Calculated properties

zinc-blende silicon carbide; PBEsol (remark: doubtful: it includes the strain energy of another functional's geometry); E_form -0.27 eV atom⁻¹; vs experiment: formation enthalpy -73.1 kJ/mol (give or take 0.033, at 298 K)
AuIn2Sn2 (Aea2); PBE (remark: doubtful); density of states N(E) averaged over approximately EF ± 0.2 eV 0.421 states/eV per atom
monoclinic sodium carbonate; r2SCAN (remark: doubtful); orientationally averaged effective hole mass (harmonic average) 3.039 m0
Sc2InN3 (#139); PET-MAD-S 1.6 (machine-learned potential); C44 141.1 GPa
ordered Ga0.6Al0.4Sb (#160); r2SCAN; orientationally averaged effective hole mass (harmonic average) 0.108 m0
La3YO6 (#156), uniaxial strain ε = -1% along [1-100]; PBE; energy difference ΔE with respect to the unstrained lattice 0.234 meV atom⁻¹; uniaxial tensile stress (negative in compression) -0.503 GPa
NbMo3S6Se2 (#6); GFN1-xTB (tight binding); density of states N(E) averaged over approximately EF ± 0.4 eV 0.323 states/eV per atom
TaO2H (P42/mmc), at 4.5 GPa; PBE+rVV10L; calculated lowest direct band-gap energy E_dir 1.612 eV